## SrCaTiRuO₆ in No. 47
SevenNet-l3i5 (machine-learned potential) results
average volume per atom: 12 Å3/atom

## Na₄H₃F in No. 123
DFT-PBEsol results
average volume per atom: 13 Å3/atom

## rock-salt CsBr in Fm-3m
DFT (LDA) results
average volume per atom: 43 Å3/atom

## LiNbS₃ in No. 161
SevenNet-l3i5 (machine-learned potential) results
average volume per atom: 20 Å3/atom

## monoclinic ZrO₂ in No. 14
MACE-MPA-0 (machine-learned potential) results
average volume per atom: 12 Å3/atom
experiment: volume 11.74 Å³/atom (diffraction)

## VSnSe₄ in No. 10
PBE+D3(BJ) results
average volume per atom: 22 Å3/atom

## VPtSi in F-43m
SevenNet-l3i5 (machine-learned potential) results
average volume per atom: 16 Å3/atom

## CdInGaSe₄ in No. 82
DFT-PBEsol results
average volume per atom: 26 Å3/atom